- rock-salt HfN [Fm3̄m, #225], (001) biaxial strain, ε = +1%: DFT-PBEsol V/N 11.5 Å³/atom [lab value: unstrained HfN (Fm-3m): volume 11.53 Å³/atom (diffraction)]
- zinc-blende BP [F-43m]: r²SCAN+rVV10 longitudinal wave velocity of the polycrystalline aggregate 11.63 km/s, polycrystalline shear wave velocity 7.641 km/s, elastic Debye temperature θ_D 1100 K [lab value: Debye temperature 985 K]
- TlI-type AgCl [Cmcm, #63]: DFT-r2SCAN ΔE relative to the B1 phase 29.86 meV per atom
- CdGaInO₄ [R3m, #160]: DFT-PBEsol crystal density 6.736 g/cm³, mean nearest-neighbor separation 2.037 Å, unit-cell parameter a 3.375 Å, lattice parameter c 27.07 Å, average Cd-site bond length (4 nearest neighbors) 2.155 Å
- BiRbF₄ [R3̄m, #166], keeping the KBiF₄ lattice: DFT-r2SCAN mean nearest-neighbor separation 2.364 Å, average Rb-site bond length (8 nearest neighbors) 2.767 Å
- bcc Fe [Im3̄m, #229]: RPBE V/N 11.7 Å³/atom [lab value: volume 11.70 Å³/atom (8 K, diffraction)]
- Sc2In3AlN6 [Cm]: MACE-MPA-0 (machine-learned potential) lowest optical phonon frequency at Γ (imaginary shown as negative) 88.21 cm⁻¹
- GeScSbTe4 [I-4m2], +1.5% uniaxial strain along [001]: DFT (LDA) elastic strain energy 2.265 meV per atom, uniaxial stress (+ tensile, − compressive) 1.543 GPa
- ordered LiGaSe₁.₅Te₀.₅ [P3m1, #156], keeping the In₂Ga₂Se₃Te lattice: DFT (LDA) density of electronic states g(E) within roughly 0.2 eV on either side of the Fermi level 0.422 states/eV per atom
- ordered LaGa₀.₅In₀.₅O₃ [R3̄, #148]: DFT-PBE V/N 13.3 Å³/atom
- WSSe [P6̄m2, #187], (0001) in-plane biaxial strain of -2.4%, no out-of-plane cell relaxation: DFT (LDA) calculated E_g^dir 1.644 eV [lab value: WSSe (alloy, P63/mmc): optical gap 1.77 eV (1 layer, micro-photoluminescence peak)]
- Zr₂SnCaO₆ [P4/mmm, #123]: GW (G0W0@PBE) calculated E_g^dir 3.591 eV